DFT results

rhombohedral AgNO$_{3}$ (space group R3m) was studied in HSE06@PBE, where its calculated band gap equals 3.50 eV.

Within MACE-MPA-0 (machine-learned potential), tetragonal copper manganese platinum sulfide (Cu$_{2}$MnPtS$_{4}$) (space group I$\bar{4}$2m) (remark: without LO-TO splitting) is found to have a highest-frequency Γ mode without LO–TO splitting of 295 cm-1.

Within GFN1-xTB (tight binding), monoclinic TiSi$_{2}$N$_{4}$ (space group Cc) is found to have a cell volume per atom of 10.4 Å³ per atom.

Within PBE, ScGaAl2N4 (space group P-42m) (+1.5% shear strain between [001] and [100]) is found to have an electron effective mass of 0.31 m₀.

Within PBE, a sheet of Ge2TeSe is found to have an electron effective mass of 0.12 m₀.

monoclinic Cd$_{4}$Mn$_{2}$Se$_{3}$Te$_{3}$ (space group Pm) (-3.6% biaxial strain parallel to (001), zero out-of-plane strain) was studied in PBE, where its mean nearest-neighbour distance equals 2.613 Å, its distance from tellurium to the closest atom in its first coordination shell equals 2.667 Å and its longest center-to-vertex distance in the Te coordination polyhedron equals 2.783 Å.

zinc blende Si$_{0.5}$Ge$_{0.5}$ (ε$_{biax}$ = -1.6% in the (110) plane) was studied in MS2, where its calculated band gap equals 0.71 eV. Measurements on Si0.5Ge0.5 (alloy, amorphous) find an optical gap of 1.45 eV (film, hydrogenated a-Si,Ge:H, about 50 at.% Ge, glow discharge, Tauc plot).

Within PBE, a sheet of IrRuCl6 (-1% uniaxial strain along a shortest lattice vector) is found to have an E$_{vac}$ − E$_{F}$ of 5.87 eV.

trigonal TaSiC$_{2}$ (space group P3m1) was studied in PBE, where its elastic tensor component C$_{33}$ equals 417.5 GPa and its elastic tensor component C$_{44}$ equals 65.93 GPa.

Within revPBE, tetragonal Ta-Al compound TaAl (space group P4/mmm) (+2% uniaxial strain parallel to [001]) (remark: without LO-TO splitting) is found to have a highest-frequency Γ mode without LO–TO splitting of 279 cm-1.

hexagonal AlNbSe2Te2 (space group P-6m2) was studied in rev-vdW-DF2, where its density of electronic states g(E) within roughly 0.2 eV on either side of the Fermi level equals 1.134 states/eV per atom.

Within PET-OMat-S (machine-learned potential), orthorhombic GeSc$_{2}$SeTe$_{3}$ (space group Imm2) (ε$_{biax}$ = -1.5% in the (100) plane) is found to have a cell volume per atom of 27.8 Å³ per atom.

8H-SiC (space group P63mc) (started as P63mc (form 1)) was studied in PET-OMat-S (machine-learned potential), where its cell volume per atom equals 10.5 Å³ per atom. In the lab, SiC (P63mc) shows a volume of 10.34 Å³/atom (8-layer polytype, diffraction).

Within rev-vdW-DF2, trigonal ScGe$_{2}$SbTe$_{5}$ (space group P3m1) (+1.5% [11$\bar{2}$0]/[0001] shear strain) is found to have a mean nearest-neighbour distance of 2.925 Å, a distance from germanium to the closest atom in its first coordination shell of 2.902 Å and a longest center-to-vertex distance in the Ge coordination polyhedron of 3.113 Å.

rock salt PbSe (space group Fm$\bar{3}$m) (at p = 1 GPa) was studied in GFN1-xTB (tight binding), where its cell volume per atom equals 25.7 Å³ per atom. When PbSe (Fm-3m) at ambient pressure is measured, the volume is 28.71 Å³/atom (diffraction).

Within PBEsol, orthorhombic zirconium silicide (ZrSi) (space group Cmmm) (fixed TiSi cell) is found to have a density of electronic states g(E) within roughly 0.2 eV on either side of the Fermi level of 0.325 states/eV per atom, a polycrystalline shear modulus in the Voigt-Reuss-Hill approximation of 107.7 GPa and a VRH Young's modulus of 285.6 GPa.

KLiTe2 (space group P63/mmc) (at 1 GPa) was studied in PBE+D4, where its cell volume per atom equals 32.1 Å³ per atom.

Within LDA, γ-Ni is found to have an elastic tensor component C$_{12}$ of 207.6 GPa, an elastic tensor component C$_{44}$ of 156.5 GPa, a largest atomic spin magnetic moment of 0.541 μB, a Poisson's ratio ν$_{H}$ in the Hill approximation of 0.306, an aggregate compressional wave velocity V$_{P}$ of 6.455 km/s and a S-wave velocity of the polycrystalline material of 3.411 km/s. When it is measured, the C12 is 154.9 GPa (single crystal, 300 K), the C44 is 122 GPa (fcc, single crystal), the ordered moment is 0.6 μB (for Ni, reduced to saturation at 0 K), the Poisson's ratio is 0.31 (fcc, 298 K), the longitudinal speed of sound is 5608 m/s (293 K, unmagnetised, soft) and the transverse speed of sound is 2990 m/s.

Within PBEsol+U, orthorhombic hafnium zirconium titanium oxide (HfZr$_{2}$TiO$_{8}$) (space group C222) (C222 ordered phase, 100% dissimilar pairs) is found to have a cell volume per atom of 13.5 Å³ per atom.

SnC8Si (space group P1) (P1 order with 80% unlike pairs) was studied in PBEsol, where its electron effective mass equals 0.45 m₀.

cubic zinc oxide (ZnO) (space group F$\bar{4}$3m) was studied in GW (G0W0@PBE), where its calculated band gap equals 1.89 eV. When it is measured, the band gap is 3.27 eV (zinc blende).

cubic hafnium germanide (HfGe) (space group Fm$\bar{3}$m) was studied in PBEsol, where its cell volume per atom equals 19.5 Å³ per atom.

hexagonal niobium cobalt boride (NbCoB) (space group P$\bar{6}$2m) was studied in PET-OMat-S (machine-learned potential), where its E$_{form}$ equals -0.52 eV/atom.

RuNbO4 (space group Cmmm) was studied in PET-OMat-S (machine-learned potential) (remark: without LO-TO splitting), where its highest-frequency Γ mode without LO–TO splitting equals 643 cm-1.